Simulation summary

NaAsS<sub>2</sub> (P2<sub>1</sub>/c, monoclinic), structure from r2SCAN relaxation by B3LYP (remark: it relaxed far from the starting structure) => calculated direct band gap 2.47 eV; vs experimental value: band gap = 2.23 eV
EuIn<sub>2</sub>As<sub>2</sub> (P6<sub>3</sub>/mmc, hexagonal) by HSE06+D3 => unit-cell edge length a 4.169 angstrom, lattice constant c 17.688 angstrom; vs experimental value: a = 4.207, c = 17.889 Å (hexagonal, single crystal, 90 K)
Cr<sub>5</sub>B<sub>3</sub> (I4/mcm, tetragonal) by rVV10 => unit-cell edge length a 5.450 angstrom, lattice constant c 9.983 angstrom; vs experimental value: a = 5.473 Å (tetragonal)
Ni3Sn4 (C2/m) by BEEF-vdW => K<sub>0</sub> 90 GPa